DFT results

Formula & Space group & System & experiment & Functional & Remark & Net magnetic moment [μB per atom] \\
\hline
MnAgZnIn & P4mm, #99 & -0.75% uniaxial strain along [110] & - & DFT-PBEsol & doubtful: it relaxed to a cell whose proportions differ from the given one's by over 8% & 0.71 \\
Li2MoOF5 & Cm, #8 & - & - & revPBE0 & - & 0.11 \\
Ni5Cu & P4/mmm, #123 & - & - & BEEF-vdW & - & 0.46 \\
MgMnNi4Au2N2 & I4/mmm & - & - & DFT-PBEsol & not the ground state & 0.35 \\
Ni2CoIn3 & Cmmm, #65 & on the lattice of Ni2AuIn3 & - & hybrid DFT (HSE06) & - & 0.34 \\
LaCrSi2 & Cmcm, #63 & - & - & hybrid DFT (HSE06) & not the ground state & 0.79 \\
HoCo3B2 & P6/mmm, #191 & +3% uniaxial strain along [11-20], other dimensions held & unstrained HoCo3B2 (P6/mmm): saturation moment per atom = 1.627 μB (magnetization at 4.2 K up to 7 T) & PBEsol+SOC & doubtful: the cells may be in different spin or electronic states, so their differences needn't come from the stated change & 0.64 \\
LaRhCo2 & R-3m, #166 & - & - & DFT (r2SCAN) & - & 0.86 \\
CsCl-type cobalt monosilicide & - & +0.5% uniaxial strain along [001] & - & PBEsol+SOC & - & 0.24 \\
Mn3Pb & P63/mmc, #194 & - & - & HISS & - & 3.45 \\
DyV2O6 & P-31m & - & - & DFT (r2SCAN) & - & 0.44 \\
CoAu2CuSn2 & Immm, #71 & -0.75% uniaxial strain along [100] & - & DFT-PBEsol & not the ground state & 0.14 \\
Ba2OsBiO6 & R-3, #148 & at 6 GPa & - & vdW-DF2 & not the ground state & 0.30 \\
MoHgInF6 & P312 & on the lattice of MoZnInF6 & - & mBEEF & - & 0.33 \\
VMnRu2 & P4/mmm & - & - & DFT-PBEsol & - & 0.88 \\
L21 MnRh2Ti & - & - & - & DFT-PBEsol & - & 1.20 \\